Calculated properties

## Ga2B2AsPSb2 (space group Pm)
PET-OMat-S+D3(BJ) (machine-learned potential) results
average volume per atom: 20 Å³/atom

## cubic MgLiSn (space group F-43m), +2% uniaxial strain parallel to [111]
PET-OMAD-S (machine-learned potential) results
average volume per atom: 22 Å³/atom

## hcp Tm (space group P63/mmc)
GGA-PBEsol results
average volume per atom: 31 Å³/atom
measured: volume = 30.10 Å³/atom (diffraction)

## rhombohedral BeAl (space group R-3m)
LDA results
average volume per atom: 12 Å³/atom

## GeSi2O6 (space group C2), +0.5% biaxial strain in the (001) plane
GGA-PBE results
average volume per atom: 14 Å³/atom

## rhombohedral Ni3SnPbS2 (space group R-3m)
r²SCAN results
average volume per atom: 17 Å³/atom

## cubic Fe3Sb (space group Pm-3m)
GGA-PBEsol results
average volume per atom: 13 Å³/atom

## orthorhombic Hf2ZrTiO8 (space group C222), ε_biax = +1.2% in the (001) plane
GGA-PBE results
average volume per atom: 14 Å³/atom

## rutile SnO2 (space group P42/mnm), -1% biaxial strain in the (001) plane
GGA-PBE results
average volume per atom: 12 Å³/atom
measured: unstrained SnO2 (P42/mnm): volume = 11.91 Å³/atom (diffraction)

## tetragonal Ti2AgIn (space group P4mm), -1% uniaxial strain parallel to [100]
LDA results
average volume per atom: 17 Å³/atom

## trigonal InAl2P3 (space group P3m1)
r2SCAN+rVV10 results
average volume per atom: 18 Å³/atom

## hexagonal MnHfSi (space group P63/mmc)
GGA-PBEsol results
remark: doubtful
average volume per atom: 15 Å³/atom